Within DFT-r2SCAN, Pb$_{2}$BaCs$_{2}$Te$_{4}$ (C2/m) is found to have an average volume per atom of 45 Å^3/atom.
CuLiPb$_{2}$S$_{2}$F$_{2}$ (P-4m2) was studied in DFT-r2SCAN, where its electron effective mass m* equals 0.40 m₀.
Within r²SCAN+rVV10, In$_{5}$Cu$_{8}$Ni (Amm2) is found to have a density of states N(E) averaged over approximately E$_{F}$ ± 0.4 eV of 0.276 states/eV per atom.
Experiment gives Ba2MnTeO6 (Fm-3m) an ordered moment of 4.34 μB (for Mn, 2.1 K, neutron powder diffraction). Ba2MnTeO6 (P4/mmm) (P4/mmm order with 67% unlike pairs) was studied in DFT-PBEsol, where its density of states N(E) averaged over approximately E$_{F}$ ± 0.4 eV equals 0.098 states/eV per atom, its spin polarization near E$_{F}$ equals 40.38 %, its maximum site-projected spin moment equals 2.978 μ_B and its energy relative to the Fm-3m ordering equals 8.206 meV atom⁻¹.
PtAu$_{7}$ (I4/mmm) was studied in DFT-r2SCAN, where its heat of formation equals 0.0 eV/atom.
Ag$_{3}$Cr (Pm-3m) was studied in WC, where its density of states N(E) averaged over approximately E$_{F}$ ± 0.2 eV equals 0.343 states/eV per atom, its Fermi-surface average of v$_{F}$ equals 7.335 10⁵ m/s, its spin polarization near E$_{F}$ equals -20.68 % and its maximum site-projected spin moment equals 3.797 μ_B.
Within DFT-r2SCAN, tetragonal C4 Fe4 U1 (I4/m, #87) (remark: doubtful) is found to have an average volume per atom of 10 Å^3/atom.
Within MACE-MPA-0 (machine-learned potential), Zn$_{2}$Pt$_{2}$Sc (P4/mmm) is found to have an isotropic shear modulus μ (Hill approximation) of 30.55 GPa, an isotropic Young's modulus in the Voigt–Reuss–Hill (VRH) scheme of 83.94 GPa, a C11 of 134.7 GPa, a C12 of 78.87 GPa, a C13 of 113.1 GPa and a C33 of 165.1 GPa.